compound & symmetry & case & functional & remark & result & lab value \\
\hline
Ba$_{3}$(VO)$_{2}$(PO$_{4}$)$_{4}$ & P$\bar{1}$ & vanadium interstitial & r2SCAN with HSE06 band edges & further charges may be stable & unpaired electron count at charge +5 0.00; unpaired electron count at charge +4 1; unpaired electron count at charge +3 2; unpaired electron count at charge +2 3; unpaired electron count at charge +1 4 & - \\
MgCd$_{3}$S$_{4}$ & P$\bar{4}$3m & Al$_{Mg}$ center & hybrid DFT (HSE06) & - & transition level ε(+1/0) measured from the VBM 2.65 eV; transition level ε(+1/0) measured down from the CBM 0.04 eV & - \\
ferroelectric orthorhombic hafnia & - & nearest-neighbor Zr$_{Hf}$–H$_{i}$ pair & DFT (r2SCAN) & - & pairing energy for Zr$_{Hf}^{0}$ + H$_{i}^{+1}$ → (Zr$_{Hf}$-H$_{i}$)$^{+1}$ (> 0 is attractive) 0.00 eV; pairing energy for Zr$_{Hf}^{0}$ + H$_{i}^{-1}$ → (Zr$_{Hf}$-H$_{i}$)$^{-1}$ (> 0 is attractive) 0.07 eV & - \\
Cu2MoS4 & P-42m & Tm on Cu's site, in the growth that favours it most & r2SCAN+rVV10 with HSE06 band edges & further charges may be stable & formation energy for E$_{F}$ in the middle of the band gap 3.16 eV & - \\
CaAu$_{2}$F$_{12}$ & P$\bar{4}$m2 & - & r2SCAN+rVV10 & - & average volume per atom 16 Å^3/atom & volume = 14.15 Å³/atom (diffraction) \\
trigonal GST-147 & - & Ge diffusion via vacancies, ion charge: 2, path: the easiest & r2SCAN+rVV10 on a learned potential's paths & - & migration barrier 1.63 eV & - \\
NaBS$_{2}$O$_{8}$ & P2/c & H$_{i}$ center & DD-RSH-CAM & - & transition level ε(+1/−1) measured from the VBM 7.37 eV; transition level ε(+1/−1) measured down from the CBM 4.40 eV & - \\
sodium gallate (NaGaO$_{2}$) & Pna2$_{1}$ & F$_{O}$ center, Wyckoff position 4a (0.04, 0.59, 0.36) & r2SCAN with HSE06 band edges & - & unpaired electron count at charge +1 0.00; unpaired electron count at charge 0 1; unpaired electron count at charge -1 0.00 & - \\
Sc2Ir5SiB2 & P4/mbm & (311) surface, ending in half a plane of Ir over B & DFT (r2SCAN) & - & vacuum work function 4.5 eV & - \\
Sn$_{0.128}$Mo$_{0.872}$S$_{2}$ & R3m & disordered solid solution & r2SCAN+rVV10 & - & mixing enthalpy 89.6 meV per atom; alloy interaction parameter 2.404 eV per shared site; theoretical density 4.83 g/cm3; deviation from Vegard's law, (V − V$_{Vegard}$)/V$_{Vegard}$ 0.6 % & - \\
cobalt diphosphide (CoP$_{2}$) & P2$_{1}$/c & V$_{Co}$ center, at the defect's most favorable μ limit & r2SCAN with HSE06 band edges & further charges may be stable & formation energy for E$_{F}$ in the middle of the band gap 4.01 eV & - \\
La2WO6 & Pmn21 & Ni on W's site, site 4b at 0.17 0.73 0.99 & r2SCAN with HSE06 band edges & further charges may be stable & transition level ε(+2/+1) measured from the VBM 1.20 eV; transition level ε(+2/+1) measured down from the CBM 3.14 eV; transition level ε(+1/0) measured from the VBM 1.43 eV; transition level ε(+1/0) measured down from the CBM 2.91 eV; transition level ε(0/−2) measured from the VBM 1.61 eV; transition level ε(0/−2) measured down from the CBM 2.72 eV & - \\
ZnAlAsSe & R3m & self-trapped electron & DFT (r2SCAN) & no self-trapped carrier was found & self-trapping energy E$_{ST}$ 0.00 eV & - \\
Er(SeO$_{3}$)Cl & Pnma & (101) face, terminated by O (out of SeO), with Se (out of SeO) and Cl beneath, from the bulk band edges & DFT (r2SCAN) & 4f levels left out & valence band maximum below the vacuum level 8.0 eV & - \\
MgBeS$_{2}$ & I$\bar{4}$2d & V$_{S}$ center & DD-RSH-CAM & further charges may be stable & transition level ε(+2/+1) measured from the VBM 2.75 eV; transition level ε(+2/+1) measured down from the CBM 2.25 eV; transition level ε(+1/0) measured from the VBM 3.00 eV; transition level ε(+1/0) measured down from the CBM 2.00 eV; transition level ε(0/−2) measured from the VBM 4.98 eV; transition level ε(0/−2) measured down from the CBM 0.02 eV & - \\
TeSe & P1 & Se vacancy, site 1a at 0.5 0.23 0.68 & r2SCAN+rVV10 with HSE06 band edges & further charges may be stable & unpaired electron count at charge +2 0.00; unpaired electron count at charge 0 0.00; unpaired electron count at charge -1 1; unpaired electron count at charge -2 0.00 & - \\
BaSrNi$_{4}$Ge$_{2}$ & P$\bar{6}$m2 & (10$\bar{1}$0) face, BaNi$_{2}$-terminated, with SrNi$_{2}$ beneath and, on the other side, terminated by 2 Ge, with SrNi$_{2}$ beneath & DFT (r2SCAN) & - & avg. surface energy γ$_{s}$ 1.29 J/m^2; azimuthally averaged mean surface stress (tensile > 0) 0.1 N/m & - \\
SrZr$_{4}$Se$_{8}$ & R$\bar{3}$m & (0001) face, terminated by a half-occupied layer of Sr, with 4 Se beneath & r2SCAN+rVV10 & - & specific surface energy 0.4 J/m^2 & - \\
2H-tungsten diselenide & P6$_{3}$/mmc & Ni$_{i}$ center, at the defect's most favorable μ limit & r2SCAN+rVV10 with HSE06 band edges & further charges may be stable & formation energy for E$_{F}$ in the middle of the band gap 1.11 eV & - \\
Cd$_{4}$ZnSe$_{5}$ & R3m & Se$_{Cd}$ center, under growth conditions most conducive to the defect, on the 3a site at (0, 0, 0.4) & r2SCAN+rVV10 with HSE06 band edges & - & formation energy for E$_{F}$ in the middle of the band gap 1.48 eV & - \\
Y$_{2}$NiIr$_{4}$Si$_{3}$ & P$\bar{4}$m2 & (112) face, IrSi-terminated, with Y$_{2}$NiIr$_{2}$Si beneath & DFT (r2SCAN) & - & sphere-integrated magnetisation of the outermost nickel atoms 0.29 Bohr magnetons & - \\
aluminum oxide (Al$_{2}$O$_{3}$) & - & vacancy-assisted diffusion of substitutional C on O sites, θ-phase, doubly negative & DFT (r2SCAN) & At the highest saddle the closed shell isn't the lowest electronic state; this method missed its lab check & energy barrier to migration along [0 1 0] 4.02 eV & - \\
CuPt2S4 & P2/m & (10-1) surface, ending in Cu over 2 S, from the bulk band edges & DFT (r2SCAN) & - & valence band maximum below the vacuum level 5.5 eV & - \\
ZrPtZn$_{5}$ & P4/mmm & (001) face, ZrZn-terminated, with 2 Zn beneath & DFT (r2SCAN) & - & vacuum work function 3.4 eV & - \\